With r2SCAN+U, we obtain for CsMnP4O12 (space group P21) a mean electron effective mass of 31.00 m_e.
With DFT-r2SCAN, we obtain for Fr2LiAsO4 (space group Cmc21) a hole mass (along a) of 2.4 m_e and a hole mass (along c) of 17 m_e.
With DFT-r2SCAN, we obtain for TaNb12Al3 (space group Pmmm) a states at Fermi level with spin-orbit coupling of 1.07 per eV per atom and a cohesive energy with spin-orbit coupling of 6.10 eV/atom.
Calculations on manganese selenogallate (space group I-42m) with DFT-HSE06 yield a theoretical band gap of 1.92 eV. In the lab, MnGa2Se4 (defective chalcopyrite, I-4) shows a band gap of 2.67 eV (single crystal, 0 K, temperature-dependent optical absorption).
With DFT-r2SCAN, we obtain for Pd6Sn2Ge (space group P-62m) a states at Fermi level with spin-orbit coupling of 0.20 per eV per atom.
With DFT-HSE06, we obtain for RbRuBrCl6 (space group P1) a theoretical least direct gap of 1.72 eV.
Calculations on Fe3Ir3Si2 (space group R3m) with DFT-r2SCAN yield a nearest neighbours (Fe–Fe) of 2.45 Å, a nearest neighbours (Fe–Si) of 2.50 Å, a nearest neighbours (Fe–Ir) of 2.51 Å and a nearest neighbours (Ir–Si) of 2.52 Å.
Calculations on LaIr2Al3 (space group P6/mmm) with DFT-r2SCAN yield a states at Fermi level with spin-orbit coupling of 0.42 per eV per atom and a cohesive energy with spin-orbit coupling of 5.39 eV/atom.
Calculations on Mo3Zn3N (space group Fd-3m) with DFT-r2SCAN yield a colour CIELAB (L*) of 80, a colour CIELAB (a*) of 0.00, a colour CIELAB (b*) of 3 and a colour CIELAB (C*) of 3.
Calculations on Cs2PbZnCl6 (space group Fm-3m) with r2SCAN with spin–orbit coupling yield a valence spin splitting of 0.00 meV, a valence spin splitting coefficient α of 0.00 eV Å, a conduction spin splitting of 0.00 meV and a conduction spin splitting coefficient α of 0.00 eV Å.
With r2SCAN+U, we obtain for LaCeTi2O6 (space group Pmn21) a formation energy of -3.57 eV/atom.
Calculations on La3Sn7 (space group Cmmm) with DFT-r2SCAN yield an interband ε2 (3 eV) of 14 and an interband ε2 (5 eV) of 7.3.
With DFT-r2SCAN, we obtain for Cu3Ir4O12 (space group Im-3) a nearest neighbours (Cu–O) of 1.88 Å and a nearest neighbours (Ir–O) of 1.98 Å.
With r2SCAN+rVV10, we obtain for SrGeSe3 (space group P21/c) a quadrupole coupling size (Ge) of 27.6 MHz and a highest NQR line (Ge) of 4.57 MHz.
With DFT-HSE06, we obtain for Ge2V2O7 (space group C2/c) a sizes of the largest moments within atomic spheres (V) of 1.46 μB.
Calculations on Mg6AgGa5 (space group Cmmm) with DFT-r2SCAN yield a colour CIELAB (L*) of 88, a colour CIELAB (a*) of 0.00, a colour CIELAB (b*) of -3 and a colour CIELAB (C*) of 3.
With DFT-r2SCAN, we obtain for Ba2In3Sn2 (space group C2/m) a bulk modulus of 36 GPa.
With DFT-r2SCAN, we obtain for Sr3Mg11 (space group Immm) a unscreened plasma energy of free electrons of 3.81 eV, a least unscreened plasma energy over polarisations of 3.50 eV, a lowest plasmon of 9.67 eV, a plasmonic quality −ε1/ε2 at 633 nm of 1.3, a sunlight absorbed by an opaque piece of 23 % and a daylight through a 10 nm film of 33 %.
Calculations on CsCrP2Se4S3 (space group C2) with r2SCAN+rVV10 shifted to the HSE06 gap yield a theoretical onset above band gap of 0.07 eV, an onset of direct absorption at 10 per μm of 2.99 eV, a direct absorption at 589 nm of 0.00 per μm and an efficiency of an ideal solar cell 0.5 μm thick by direct absorption of 7.7 %.
With DFT-r2SCAN, we obtain for Ni4IrPt4 (space group I4/mmm) a resistivity times mean free path along worst axis of 8.99 ×10⁻¹⁶ Ω m² and a spin polarisation of current of 38 %.
With DFT-r2SCAN, we obtain for Sc2MoFe5B2 (space group P4/mbm) a theoretical band gap of 0.00 eV.
With DFT-r2SCAN, we obtain for Y3Pt2Si2 (space group Cmcm) a mean Bader charge (Y) of 1.67 e, a mean Bader charge (Pt) of -2.07 e and a mean Bader charge (Si) of -0.44 e.
With r2SCAN+rVV10, we obtain for Rb2Te5 (space group C2/m) an elastic constant (C46) of -4.8 GPa.
With DFT-r2SCAN, we obtain for Sc5Ni2Sn (space group I4/mcm) a nearest neighbours (Ni–Ni) of 2.62 Å, a nearest neighbours (Sc–Ni) of 2.67 Å and a nearest neighbours (Sc–Sn) of 3.06 Å.